DFT results

PdNiSi<sub>2</sub> [Pmn2<sub>1</sub>], neutral Ni vacancy defect (Vac<sub>Ni</sub>), 32-atom cell | DFT (PBEsol) | mean outward shift of the defect site's first shell of neighbours: -0.029 Å | largest shift of a host atom: 0.128 Å
CdZn<sub>3</sub>S<sub>4</sub> [P3m1], (11-20) slab, 5.9 Å film | DFT (PBE) | electron affinity: 3.80 eV
ThGeSe [I4/mmm], neutral O interstitial defect (O<sub>i</sub>), 30-atom cell | DFT (PBEsol) | density of states within about 0.4 eV of the Fermi level: 0.204 states/eV per atom
NiFe [R-3m] | DFT-LDA | net magnetic moment: 1.54 μB per atom [experiment: Fe0.5Ni0.5 (alloy, Fm-3m): saturation moment per atom = 1.69 μB (experimental value quoted from Swartzendruber et al.)]
Li<sub>2</sub>CdGeO<sub>4</sub> [C222<sub>1</sub>] | DFT-LDA (remark: doubtful: it includes the strain energy of another functional's geometry) | formation energy: -1.96 eV per atom
ScTaO4 [Pc] | DFT (PBEsol) | formation energy: -3.28 eV per atom
Nb<sub>2</sub>MoN<sub>3</sub> [P-6m2] | DFT-LDA | density of states within about 0.4 eV of the Fermi level: 0.313 states/eV per atom
HfGeTe<sub>4</sub> [Cmc2<sub>1</sub>], (110) slab, 3.8 Å film | r2SCAN meta-GGA (remark: doubtful: it includes the strain energy of another functional's geometry) | surface energy: 0.34 J/m²
Al<sub>5</sub>BN<sub>4</sub>P<sub>2</sub> [P3m1], As atom occupying a P lattice site (As<sub>P</sub>) (3-fold site), 1 in 8 | DFT-LDA | lattice constant a: 3.176 Å | lattice constant c: 16.27 Å | mean distance from the doped site to its 3 nearest neighbours: 2.062 Å | change in volume per atom: 0.883 %
Mg3Sn, (0001) film, about 10 Å thick | DFT (PBE) (remark: doubtful) | density of states within about 0.2 eV of the Fermi level: 0.348 states/eV per atom
TiAlN<sub>2</sub> [P3m1], (11-20) slab, 7.9 Å film | DFT (PBEsol) | surface energy: 1.79 J/m²
InGa<sub>3</sub>Sb<sub>4</sub> [Pmm2] | DFT (PBEsol) | formation energy: -0.10 eV per atom
NiAg [P-6m2], (11-20) slab, 6.7 Å film | EAM (force field) | surface energy: 1.20 J/m²
C3Si3N8 [Pm] | SevenNet-l3i5 (machine-learned potential) | formation energy: 0.02 eV per atom
Pd [Fm-3m], Cu substituting for Pd, 1 in 27 | DFT (PBEsol) | substitution energy: -0.29 eV
PdZn [R-3m], (11-20) slab, 5.7 Å film | DFT-LDA | surface energy: 1.72 J/m²